When h-GaTe is calculated with HSE06+D3(BJ), the calculated band gap is 0.73 eV. In experiments on GaTe (P63/mmc), the smallest direct gap is 1.45 eV (film, optical transmission).
When SnCdAg₂Br₆ (space group R3) is calculated with r²SCAN, the bulk elastic modulus is 36 GPa.
We ran HISS on V5Mo (space group C2/m) (remark: doubtful: it relaxed to a cell whose proportions differ from the given one's by over 8%) and found that its atomic volume is 13.4 Å³/atom.
We ran GGA-PBEsol on SnSiGe2 (space group Pmn21) and found that its atomic volume is 24.8 Å³/atom.
When Zn₂PtLa (space group R3m) is calculated with MACE-MPA-0 (machine-learned potential), the atomic volume is 21.5 Å³/atom.
We ran PET-OMat-S (machine-learned potential) on PtFe₄Cr (space group F4̄3m) and found that its bulk elastic modulus is 146 GPa.
We ran PBEsol+D3(BJ) on Zn3SSe2 (space group I-4m2) and found that its formation energy per atom is -0.69 eV/atom.
When Ru5Cu3 (space group P-6m2) (on the lattice of Ru5Pt3) is calculated with r²SCAN, the mean NN distance is 2.676 angstrom and the mean bond length between the Cu site and its 12 nearest neighbours is 2.735 angstrom.
We ran r²SCAN on Fe₃VSe₄ (space group P4̄3m) (remark: doubtful) and found that its ν_VRH is 0.280, its aggregate compressional wave velocity VP is 3.348 km s⁻¹, its polycrystalline transverse sound velocity is 1.851 km s⁻¹ and its elastic Debye temperature θD is 218.3 K.
We ran DSH on MgTe (space group F-43m) (+2.4% uniaxial strain along [001], other dimensions held) and found that its calculated minimum direct band gap is 3.567 eV. As measured, unstrained MgTe (F-43m) has a band gap of 3.6 eV.
We ran r²SCAN on TiHfMg₂N₄ (space group P2/m) and found that its formation energy per atom is -1.59 eV/atom.
We ran BEEF-vdW on SnCu₂S₃ (space group Imm2) and found that its atomic volume is 21.1 Å³/atom. In the lab, SnCu2S3 (Cc) shows a volume of 20.11 Å³/atom (diffraction).
When Lu₄Ba₃O₉ (space group R3) is calculated with PET-OMat-S (machine-learned potential), the atomic volume is 16.4 Å³/atom. Experimentally, Lu4Ba3O9 (R3) has a volume of 16.24 Å³/atom (diffraction).
We ran r²SCAN on AcCuF6 (space group C2/m) and found that its atomic volume is 12.7 Å³/atom.
When LiMgHgP (space group F-43m) is calculated with HSE, the calculated minimum direct band gap is 0.380 eV.
We ran HSE on Ba₄AsSe₂I (space group P2/m) and found that its min. optical phonon freq. at Γ (imag. as negative) is 48.37 cm-1.